Formula; Symmetry; Case; measured; Functional; Remark; Result
Cr₃GaC₂; P6₃/mmc; +1% uniaxial strain along [11-20]; -; HSEsol; -; magnetic moment 1.03 μB/atom
TiSSe; I2₁2₁2₁; +2% uniaxial strain along [010]; -; PET-MAD-S 1.6+D3(BJ) (machine-learned potential); -; volume 26.6 Å³/atom
Sn₃GeO₈; Immm; -; -; r²SCAN; -; "onset of strong absorption (10 per μm) 4.031 eV; reflectance at 589 nm 12.15 %; refractive index at 589 nm 2.070; extinction coefficient at 589 nm 0.003; refractive index at 193 nm 2.314; extinction coefficient at 193 nm 0.501"
TiZr₃SSe₇; P3m1; +2.4% biaxial strain in the (0001) plane; -; r2SCAN+D3(BJ); -; "energy relative to the unstrained cell 11.87 meV/atom; mean in-plane stress, positive in tension 3.140 GPa"
Fe₃IrN; Pm3̄m; -; -; r²SCAN; doubtful; lowest optical phonon at the zone centre (negative if imaginary) 127.2 cm⁻¹
CoCr2Se4; C2/m; +3% biaxial strain in the (001) plane; -; HSE06; -; computed band gap 0.00 eV
Sr2VO4; I4/mmm; on the lattice of Sr2SiO4; Sr2VO4 (I4/mmm): band gap 0.2 eV (film, optical conductivity); PBEsol; -; computed band gap 0.00 eV
IrNi₆Cu₅; Immm; -; -; r²SCAN; -; "density of states within about 0.4 eV of the Fermi level 0.974 states/eV per atom; spin polarisation near the Fermi level -42.22 %; largest spin moment on one atom 0.645 μB"
Rb₂LiMnH₆; P3̄m1; -; -; HSE06; doubtful: it includes the strain energy of another functional's geometry; formation energy -0.21 eV/atom
Zr₃Ga; Pm3̄m; -; -; LDA; -; "density of states within about 0.2 eV of the Fermi level 0.673 states/eV per atom; mean Fermi velocity 3.905 10⁵ m/s"
Pb3Ge5; R3m; -; -; MACE-MPA-0 (machine-learned potential); -; formation energy 0.17 eV/atom
Pu₄BiPb₃; Pm3̄m; -; -; PET-OMat-S (machine-learned potential); not the ground state; bulk modulus 47 GPa
W₂Au; I4/mmm; -; -; r²SCAN; -; volume 16.3 Å³/atom
Ru₃CuGa₄; R3̄m; at 4 GPa; -; MS-PBEl; -; density of states within about 0.2 eV of the Fermi level 0.248 states/eV per atom
B2 strontia; -; at 15 GPa; SrO (phase not stated) at ambient pressure: smallest direct gap 5.79 eV (2 K, at X); HSE06; -; computed smallest direct gap 4.278 eV
TiNbC; P3̄m1; P-3m1 order with 12% unlike pairs; -; HSE06; -; density of states within about 0.4 eV of the Fermi level 0.475 states/eV per atom
rock salt cadmium(II) oxide; -; -; volume 12.95 Å³/atom (diffraction); r²SCAN; -; volume 13.0 Å³/atom
rutile magnesium fluoride; -; +2% biaxial strain in the (110) plane; "unstrained MgF2 (sellaite, P42/mnm): density 3.177 g/cm³ (X-ray); unstrained MgF2 (tetragonal, P42/mnm): a = 4.623, c = 3.052 Å (298 K)"; r²SCAN; -; "lattice constant a 4.652 Å; lattice constant c 3.107 Å; density 3.079 g/cm³; mean distance to the nearest neighbour 1.996 Å; shortest distance from F to its first shell of neighbours 1.973 Å; longest distance from F to its first shell of neighbours 2.031 Å"
SnPtO₄; Cmmm; +1.5% biaxial strain in the (100) plane; -; r2SCAN+D3(BJ); -; "energy relative to the unstrained cell 9.342 meV/atom; mean in-plane stress, positive in tension 8.445 GPa"
MoRh₂Al₅; Cm; -; -; PET-OMAD-S (machine-learned potential); -; volume 14.4 Å³/atom
magnesium metatitanate; P4mm; -; MgTiO3 (R-3): volume 10.25 Å³/atom (diffraction); r2SCAN+D3(BJ); -; volume 12.2 Å³/atom
Fe2Co7Pt3; Cm; on the lattice of Fe2Co7Ni3; -; PBEsol; -; "density of states within about 0.4 eV of the Fermi level 1.154 states/eV per atom; spin polarisation near the Fermi level -9.93 %; largest spin moment on one atom 2.304 μB"
PX-phase lead titanium oxide; -; at 10 GPa; -; HSE06; -; computed smallest direct gap 3.038 eV
B2 NiTi; -; -; -; PBEsol+DMFT; -; "largest lasting moment of a d shell in the paramagnet 0.209 μB; largest instantaneous moment of a d shell 1.651 μB; mass enhancement of the quasiparticles 1.302"
Mg₂Hg₃Te₅; I4̄m2; -; -; PBEsol; -; extinction coefficient at 193 nm 2.308
Nb₄WMo₃; P4/mmm; -; -; OFR2; -; computed band gap 0.00 eV
Eu₂H₃Cl; P3̄m1; +1.6% biaxial strain in the (0001) plane; -; PET-OMat-S (machine-learned potential); -; "energy relative to the unstrained cell 2.598 meV/atom; mean in-plane stress, positive in tension 1.577 GPa"
C₅FeO₅; C2/c; at 1 GPa; C5FeO5 (C2/c) at ambient pressure: volume 16.01 Å³/atom (diffraction); r2SCAN+rVV10; -; volume 13.8 Å³/atom
TiMo3; Immm; -; -; HSE03; -; computed band gap 0.00 eV
Hf3Si2O10; R-3m; -; -; PET-OMat-S (machine-learned potential); -; volume 9.8 Å³/atom
MgBe₂Zn₂S₅; R3m; -; -; SevenNet-l3i5 (machine-learned potential); -; lowest optical phonon at the zone centre (negative if imaginary) 48.33 cm⁻¹
NaReO4; I41/amd; -; -; MACE-MPA-0 (machine-learned potential); -; "elastic constant C11 38.64 GPa; elastic constant C12 8.52 GPa; elastic constant C13 28.91 GPa; elastic constant C33 44.60 GPa; elastic constant C44 -22.66 GPa"